First-principles data

Q: What does AM05 give for HfTi3 (No. 47)?
A: The volume is 17.9 Å3/atom.

Task: estimate the DFT-PBE result for cubic perovskite CsF3Hg.
Answer: volume 20.4 Å3/atom
In experiments on it, the volume is 19.09 Å³/atom (diffraction).

Task: estimate the DFT-PBEsol result for AlGaO3 (No. 140).
Answer: volume 9.4 Å3/atom

Q: What does MACE-MPA-0 (machine-learned potential) give for FeO6Pb2Ta (No. 123) (-1% biaxial strain in the (100) plane)?
A: The volume is 13.1 Å3/atom.

Task: estimate the DFT-PBEsol result for GeMoSi3Ta (No. 38) (+0.75% biaxial strain in the (001) plane).
Answer: volume 14.4 Å3/atom

Task: estimate the MACE-MPA-0 (machine-learned potential) result for AuCe4Cu2Pd (No. 47) (at 2 GPa).
Answer: volume 20.8 Å3/atom

Q: What does CHGNet 0.3.0 (machine-learned potential) give for Li2MoO6Ti (No. 146)?
A: The volume is 11.0 Å3/atom.

Task: estimate the DFT-PBE result for CdNiO2 (No. 47).
Answer: volume 11.7 Å3/atom

Task: estimate the MACE-MPA-0 (machine-learned potential) result for AlCo2Rh (No. 166).
Answer: volume 12.5 Å3/atom

Q: What does DFT-PBEsol give for H2LiNi (No. 123) (at 10 GPa)?
A: The volume is 6.3 Å3/atom.

Q: What does PET-OMat-S (machine-learned potential) give for O4TiV (No. 65)?
A: The volume is 10.5 Å3/atom.

Q: What does PBE+D3(BJ) give for FeNbSe4 (No. 8)?
A: The volume is 19.6 Å3/atom.